Simulation summary

| formula | symmetry | system | expt. | functional | result |
|---|---|---|---|---|---|
| Na2O2 | P63/mmc | - | Na2O2 (P-62m): volume = 12.40 Å³/atom (diffraction) | PBE | mean atomic volume 12.9 Å3/atom |
| AlMoO3 | R-3 | - | - | r²SCAN+U | mean atomic volume 10.2 Å3/atom |
| BeBS2 | I-42m | - | - | r²SCAN+rVV10 | magnetic moment 0.00 μB/atom |
| NdPdAg4As2 | P2_1/m | treated as non-magnetic | - | r2SCAN | mean atomic volume 19.2 Å3/atom |